* Sr$_{2}$BN$_{2}$Br (No. 166), -1% isotropic strain within the (0001) plane: DFT (PBEsol) lattice constant a 4.045 Å, lattice constant c 26.66 Å, density 3.878 g/cm³, mean distance to the nearest neighbour 2.042 Å, shortest distance from Br to its first shell of neighbours 3.248 Å, longest distance from Br to its first shell of neighbours 3.248 Å; vs experiment: unstrained Sr2BN2Br (trigonal): density = 3.77 g/cm³ (X-ray density); unstrained Sr2BN2Br (R-3m): a = 4.117 Å (powder X-ray diffraction)
* Na$_{4}$AgCl$_{5}$ (No. 71), -4.5% isotropic strain within the (001) plane: CHGNet 0.3.0 (machine-learned potential) energy relative to the unstrained cell 8.873 meV/atom, mean in-plane stress, positive in tension -1.484 GPa
* Ag$_{2}$ClBr (No. 74), (001) in-plane biaxial strain of +3.6%, no out-of-plane cell relaxation: PET-MAD-S 1.6 (machine-learned potential) energy relative to the unstrained cell 15.39 meV/atom, mean in-plane stress, positive in tension 2.815 GPa
* Pt$_{2}$Pd (No. 164): r2SCAN meta-GGA density of states within about 0.2 eV of the Fermi level 1.816 states/eV per atom, mean Fermi velocity 3.567 10⁵ m/s
* NiCuAl2 (P2/m), +1% biaxial strain in the (001) plane: PET-OMat-S (machine-learned potential) volume 13.1 Å³/atom
* SnGeC2O8 (Cmm2), on the lattice of SnGeSi2O8: DFT (PBE) calculated smallest direct gap 2.898 eV
* V$_{2}$Ti$_{4}$ZrN$_{7}$ (No. 160): SevenNet-l3i5 (machine-learned potential) volume 9.7 Å³/atom
* AlN (F-43m): HSE06+SOC calculated smallest direct gap 5.320 eV; vs experiment: AlN (F-43m): smallest direct gap = 5.93 eV (film, spectroscopic ellipsometry)